Formula, Space group, System, Functional, Remark, Highest optical phonon frequency at Γ [cm⁻¹], expt.
Na3InI2Cl4, No. 2, (001) plane strained biaxially by +2%, DFT-HSE06, without LO-TO splitting, 219, -
In3GaAs3Sb, No. 6, "+1.5% uniaxial deformation along [001], cell otherwise fixed", DFT-r2SCAN, without LO-TO splitting, 220, -
HfPt, Pmma, -, DFT-PBEsol, without LO-TO splitting, 152, -
Cd3HgSe3Te, No. 156, -, DFT-r2SCAN, without LO-TO splitting, 186, -
chalcopyrite AgGaSe2, I-42d, at 6 GPa, DFT (LDA), without LO-TO splitting, 280, AgGaSe2 (I-42d) at ambient pressure: highest zone-centre phonon 254.8 cm⁻¹ (Raman scattering)
Hf3SiO8, No. 121, -, DFT-r2SCAN, without LO-TO splitting, 857, -
RbCrF6, No. 148, -, DFT-PBEsol, without LO-TO splitting, 653, -
Ga2AlP2As, No. 8, -, DFT-PBEsol, without LO-TO splitting, 431, -
CsRbIn2Cl6, No. 8, -, PET-OMAD-S+D3(BJ) (machine-learned potential), without LO-TO splitting, 308, -
ordered Ba0.75Ca0.25S, No. 123, -, DFT-PBEsol, without LO-TO splitting, 281, -
YNiHgGe2, No. 119, -, DFT (LDA), without LO-TO splitting, 283, -
Sc2GeTe, No. 194, "+3.6% uniaxial deformation along [11-20], cell otherwise fixed", DFT-r2SCAN, without LO-TO splitting, 260, -
ordered Sn0.5Si0.5O2, No. 13, -, DFT-PBEsol, without LO-TO splitting, 826, -
La3Y3Zn3AlIn2, Imm2, -, DFT-PBEsol, without LO-TO splitting, 237, -
BaSr2Zr3O9, No. 123, -, MACE-MPA-0+D3(BJ) (machine-learned potential), without LO-TO splitting, 812, -
Hf2TaMo3, No. 99, -, DFT-HSE06, without LO-TO splitting, 277, -
Rb2ZrCl6, R-3, +1.2% biaxial strain in the (11-20) plane, HSE06+D3(BJ), without LO-TO splitting, 338, -
Ba2AgCu, No. 160, (11-20) plane strained biaxially by -2%, DFT-HSE06, without LO-TO splitting, 132, -
Al2SSeTe, No. 8, -, DFT-PBEsol, without LO-TO splitting, 408, -
RbLiZnF6, No. 149, under uniaxial strain of -0.75% in the [0001] direction, DFT-HSE06, without LO-TO splitting, 472, -
CdAt2, No. 166, pressure: 1 GPa, r²SCAN+D3(BJ), without LO-TO splitting, 125, -
TiTe, No. 109, -, rev-vdW-DF2, without LO-TO splitting, 252, -
delafossite CuGaO2, R-3m, -, DFT-HSE06, without LO-TO splitting, 729, "highest zone-centre phonon 729 cm⁻¹ (rhombohedral delafossite, Raman spectroscopy)"
HfPb2GeO8, No. 47, -, PET-MAD-S 1.6 (machine-learned potential), without LO-TO splitting, 784, -